{"formula": "GeRu2Ti", "sg": "Fm-3m, No. 225", "xc": "MACE-MPA-0 (machine-learned potential)", "volume [Å³/atom]": 14.0}
{"formula": "BGaP2", "sg": "P-4m2, No. 115", "case": "external pressure of 4 GPa", "xc": "PET-OMAD-S (machine-learned potential)", "volume [Å³/atom]": 14.9}
{"formula": "Ag2MgS4Si", "sg": "P-42m, No. 111", "xc": "r2SCAN+rVV10", "volume [Å³/atom]": 21.4}
{"formula": "FeGeRuTi", "sg": "F-43m, No. 216", "case": "ε_[001] = +3%, uniaxial", "xc": "WC", "volume [Å³/atom]": 12.9}
{"formula": "alpha-Ti", "sg": "P63/mmc", "case": "-1.2% biaxial strain in the (10-10) plane", "xc": "hybrid DFT (HSE06)", "volume [Å³/atom]": 17.0, "lab value": "unstrained Ti (P63/mmc): volume 17.66 Å³/atom (diffraction)"}
{"formula": "AuClCs3I2Rb", "sg": "Pm, No. 6", "xc": "DFT-PBEsol", "volume [Å³/atom]": 47.4}
{"formula": "AlN3Y2", "sg": "Immm, No. 71", "xc": "DFT (r2SCAN)", "volume [Å³/atom]": 12.7}
{"formula": "Br6SbTl", "sg": "C2/m, No. 12", "xc": "DFT (r2SCAN)", "volume [Å³/atom]": 38.0}
{"formula": "AgAu6Pd", "sg": "I4/mmm, No. 139", "xc": "DFT-PBEsol", "volume [Å³/atom]": 16.6}
{"formula": "ordered Ba0.5Ca0.5N2", "sg": "C2, No. 5", "case": "biaxially strained by -3% in the (001) plane", "xc": "DFT-PBEsol", "volume [Å³/atom]": 14.6}
{"formula": "hcp Zr", "xc": "DFT (r2SCAN)", "volume [Å³/atom]": 23.5, "lab value": "volume 23.28 Å³/atom (diffraction)"}
{"formula": "A-type La2O3", "case": "ε_[1-100] = +0.75%, uniaxial", "xc": "WC", "volume [Å³/atom]": 16.1, "lab value": "unstrained La2O3 (Ia-3): volume 18.62 Å³/atom (diffraction)"}
{"formula": "orthorhombic S2Si", "case": "ε_[100] = -1%, uniaxial", "xc": "HSE06+D3", "volume [Å³/atom]": 26.0, "lab value": "unstrained S2Si (Ibam): volume 24.96 Å³/atom (diffraction)"}
{"formula": "ordered PbZnS1.5Te0.5", "sg": "R3m, No. 160", "xc": "DFT (LDA)", "volume [Å³/atom]": 25.9}
{"formula": "AlCsO2", "sg": "I4_1/amd, No. 141", "xc": "DFT-PBEsol", "volume [Å³/atom]": 16.7, "lab value": "AlCsO2 (Fd-3m): volume 16.60 Å³/atom (diffraction)"}
{"formula": "LaPt2Zn2", "sg": "P4/mmm, No. 123", "xc": "vdW-DF3-opt2", "volume [Å³/atom]": 19.4}
{"formula": "hexagonal Gd2O3", "sg": "P-3m1", "case": "-1.2% biaxial strain in the (10-10) plane", "xc": "PET-OMat-S (machine-learned potential)", "volume [Å³/atom]": 14.4, "lab value": "unstrained Gd2O3 (Ia-3): volume 15.70 Å³/atom (diffraction)"}
{"formula": "AlC2Zr", "sg": "P4/mmm, No. 123", "xc": "r2SCAN-L", "volume [Å³/atom]": 11.7}
{"formula": "Al2Co2Si", "sg": "P-3m1, No. 164", "xc": "DFT (r2SCAN)", "volume [Å³/atom]": 12.7}
{"formula": "InKO6Si2", "sg": "C2/c, No. 15", "xc": "DFT (r2SCAN)", "volume [Å³/atom]": 12.3}
{"formula": "AsO6SnTa", "sg": "P312, No. 149", "xc": "hybrid DFT (HSE06)", "volume [Å³/atom]": 11.8}
{"formula": "Mo2Si", "sg": "I4/mcm", "xc": "optPBE-vdW", "volume [Å³/atom]": 14.8}
{"formula": "AuLaSnZn2", "sg": "I4mm, No. 107", "xc": "SG4", "volume [Å³/atom]": 21.4}
{"formula": "2H-CuO2Sc", "sg": "P6_3/mmc, No. 194", "case": "external pressure of 2.5 GPa", "xc": "PET-OMat-S+D3(BJ) (machine-learned potential)", "volume [Å³/atom]": 12.5, "lab value": "CuO2Sc (P63/mmc) at ambient pressure: volume 12.78 Å³/atom (200 K, diffraction)"}
{"formula": "CdGa3", "sg": "P4/mmm, No. 123", "xc": "DFT-PBEsol", "volume [Å³/atom]": 18.8}
{"formula": "ordered ZnS0.4Se0.4Te0.2", "sg": "I-4m2, No. 119", "xc": "PET-OMat-S (machine-learned potential)", "volume [Å³/atom]": 23.3}
{"formula": "BiS6Sb3", "sg": "Cm, No. 8", "xc": "rVV10", "volume [Å³/atom]": 26.4}
{"formula": "BeAgAuGeO4", "sg": "I-4", "xc": "hybrid DFT (HSE06)", "volume [Å³/atom]": 11.9}
{"formula": "InLa2", "sg": "I4/mmm", "xc": "DFT-PBEsol", "volume [Å³/atom]": 29.4}
{"formula": "Au2NiZn", "sg": "Pmmm, No. 47", "xc": "hybrid DFT (HSE06)", "volume [Å³/atom]": 14.8}
{"formula": "Cu2GeMgS2Te2", "sg": "Fmm2, No. 42", "xc": "HISS", "volume [Å³/atom]": 23.5}
{"formula": "CuAgCoBr4", "sg": "I-4", "case": "+1.5% uniaxial strain along [110]", "xc": "hybrid DFT (HSE06)", "volume [Å³/atom]": 29.6}